Computed values

With Boltzmann equation in r²SCAN, we obtain for CsCo₂NbS₆ (C2) (temperature: 300) an orientationally averaged κ_lat at 300 K from r2SCAN of 1.04 W/mK, a smallest eigenvalue of the κ_L tensor at 300 K (r2SCAN-BTE) of 0.46 W/mK, a r2SCAN Boltzmann-transport lattice thermal conductivity anisotropy (highest/lowest direction) at 300 K of 3.00, a mean fractional phonon linewidth at T = 300 K from r²SCAN Boltzmann transport calculations of 3.9 % and a proportion of κ_L due to wave-like phonon tunnelling at 300 K (Boltzmann equation, r2SCAN) of 15 %.

With isotropic Eliashberg theory in PBEsol, we obtain for MgZn2-type ThTc₂ an isotropic Migdal–Eliashberg critical temperature of 2.4 K. As measured, it has a superconducting temperature of 5.3 K (C-14).

Calculations on MgS3 (Fdd2) with r2SCAN yield a magnetic moment of 0.00 Bohr magnetons per atom.

Calculations on KAsH₂ (Cm) with DD-r²SCANH with spin-orbit coupling yield a calculated band-gap energy of 3.99 eV.

With r2SCAN, we obtain for Zn₂TeS (I-42d) a theoretical density of 5.09 g/cm³, an energy relative to competing phases of 39 meV/atom and an E_coh of 2.78 eV per atom.

With r²SCAN, harmonic, we obtain for FrLaO₂ (P6₃/mmc) a r2SCAN-calculated lowest optical vibrational frequency at Γ (minus sign for imaginary modes) of 31 1/cm, a r2SCAN maximum zone-center phonon frequency without the nonanalytic correction of 425 1/cm, a min. cell-doubling phonon freq. (r2SCAN, imaginary as negative) of 17 1/cm, a frequency of the leading phonon instability in r²SCAN (negative, 0 if no mode is unstable) of 0 1/cm, an upper limit of the r2SCAN phonon spectrum of 452 1/cm and a mean phonon wavenumber at the r²SCAN level of 184 1/cm.

Calculations on Ba₂BiInS₅ (Cmc2₁) with r²SCAN+rVV10 yield a theoretical density of 5.15 g/cm³, an energy relative to competing phases of -21 meV/atom and an E_coh of 4.30 eV per atom. Measurements on it find a density of 5.118 g/cm³ (single crystal, 293 K, X-ray density, single-crystal X-ray diffraction).

Calculations on LiAl(CN₂)₂ (P2/m) with r²SCAN+rVV10 yield a static k value of 10.7.

With r²SCAN+rVV10, we obtain for Ba₂H₂BrF (P3m1) a magnetic moment of 0.00 Bohr magnetons per atom.

Calculations on LuAgSe2 (R3m) with r²SCAN+rVV10 yield an enthalpy of formation of -1.33 eV per atom.

With r2SCAN, we obtain for CaCd2As2 (P-3m1) an atomic volume of 24.2 Å^3/atom. When it is measured, the volume is 23.99 Å³/atom (diffraction).

With r²SCAN+rVV10, we obtain for Rb₃Ta₂AsS₁₁ (Cc) a calculated smallest direct gap of 2.19 eV. Experimentally, it has an optical gap of 2.21 eV (powder, electronic absorption spectroscopy).

Calculations on Li3Pb7 (P63mc) with r2SCAN yield an enthalpy of formation of -0.14 eV per atom.

Calculations on GdCo₂B₆ (Immm) with r2SCAN yield a magnetic moment of 0.00 Bohr magnetons per atom.

Calculations on Na₂LiAlF₆ (C2/c) with r²SCAN+rVV10 yield a theoretical density of 2.80 g/cm³ and an E_coh of 4.72 eV per atom.

Calculations on Ba4Pd5Si3 (R3) with r2SCAN yield an enthalpy of formation of -0.69 eV per atom.